Computed values

Calculations on a sheet of Sb2SeTe2 (in-plane strain: +0.5%, biaxial) with DFT (PBE) yield an energy relative to the unstrained cell of 0.365 meV/atom and a mean in-plane stress, positive in tension of 0.402 N/m.
Calculations on TiTaNi2Si4 (space group #10) with DFT (PBE) yield a mean distance from the Ta site to its 10 nearest neighbours of 2.697 Å.
Calculations on ZnIr (space group #221) with WC yield a density of states within about 0.2 eV of the Fermi level of 0.901 states/eV per atom and a mean Fermi velocity of 4.663 10⁵ m/s.
With DFT (PBEsol), we obtain for 4H-SiC (space group P63mc) (+1% biaxial strain in the (0001) plane, other dimensions held) an energy relative to the unstrained cell of 3.798 meV/atom and a mean in-plane stress, positive in tension of 5.832 GPa.
Calculations on HfZrS2Se2 (space group P3m1) (+2.4% biaxial strain in the (0001) plane) with PBE+D3(BJ) yield a hole mass (harmonic mean over directions) of 0.559 m_e, an energy relative to the unstrained cell of 11.17 meV/atom and a mean in-plane stress, positive in tension of 3.258 GPa.
Calculations on ordered Cd0.25Zn0.75S0.5Se0.5 (space group #160) (under biaxial strain of +2.4% in the (11-20) plane) with Stillinger-Weber (force field) yield a volume of 23.1 Å³/atom.
Calculations on perovskite KMgF3 (space group Pm-3m) with PBE+D3(BJ) yield a volume of 12.9 Å³/atom. As measured, KMgF3 (Pm-3m) has a volume of 12.70 Å³/atom (diffraction).
With DFT (PBEsol), we obtain for Zr3Mo2AlN6 (space group #156) (+1.5% uniaxial deformation along [0001]) a theoretical band gap of 0.00 eV.
Calculations on 6H-GeC (P63mc before relaxation) with revTPSS (remark: doubtful: it includes the strain energy of another functional's geometry) yield a formation energy of 0.28 eV/atom.
Calculations on ordered Hf0.5Zr0.25Ti0.25O2 (space group #111) (under biaxial strain of +1.5% in the (001) plane) with DFT (PBEsol) yield a volume of 10.9 Å³/atom.
With DFT (PBE), we obtain for Y3ScO6 (space group #156) a volume of 13.2 Å³/atom.
Calculations on Hf3Si3P8 (space group #5) with PET-OMat-S+D3(BJ) (machine-learned potential) yield a volume of 19.3 Å³/atom.
With DFT (PBEsol), we obtain for Ag2SiO3 (space group Pmmn) (remark: without LO-TO splitting) a highest zone-center phonon frequency of 1049 cm-1.
Calculations on rutile-type TaO2 with SevenNet-0 (machine-learned potential) yield a lowest optical phonon at the zone centre (negative if imaginary) of 56.79 cm⁻¹.
Calculations on LiCdN (space group #14) with SevenNet-l3i5+D3(BJ) (machine-learned potential) yield a bulk modulus of 59 GPa.
Calculations on FeSi-type RuSi (space group P213) with DFT (PBEsol) yield a theoretical band gap of 0.22 eV. When it is measured, the band gap is 0.26 eV (electrical transport).
With DFT (PBEsol), we obtain for Cs2LiCoF6 (space group #166) (under biaxial strain of -1% in the (0001) plane) a lattice constant a of 6.036 Å, a lattice constant c of 29.12 Å, a density of 4.833 g/cm³, a mean distance to the nearest neighbour of 2.170 Å, a shortest distance from Cs to its first shell of neighbours of 3.004 Å and a longest distance from Cs to its first shell of neighbours of 3.107 Å.
Calculations on ordered AgCl0.8Br0.2 (space group #12) (under biaxial strain of -3% in the (001) plane) with DFT (PBEsol) yield a longest distance from Br to its first shell of neighbours of 2.817 Å and a strain normal to the (001) plane of 4.632 %.
With SevenNet-l3i5 (machine-learned potential), we obtain for Pb2ZrNbO6 (space group R3m) a lowest optical phonon at the zone centre (negative if imaginary) of -41.21 cm⁻¹.
With AM05, we obtain for ZrN (space group #194) (-1.5% uniaxial deformation along [11-20]) (remark: doubtful) a mean Fermi velocity of 4.851 10⁵ m/s.
Calculations on CuAlCr4S8 (space group #216) with PBE0 yield a theoretical band gap of 2.23 eV.
With DFT-LDA, we obtain for Li4MoFe3P4 (space group #38) (under biaxial strain of -2% in the (100) plane) a net magnetic moment of 0.18 μB/atom.
With PET-OMAD-S (machine-learned potential), we obtain for BeHg2Mg2Te5 (space group #160) a formation energy of -0.39 eV/atom.
With DFT (PBE), we obtain for a sheet of Sn2VS4Se2 (remark: doubtful) an electron affinity of 5.76 eV.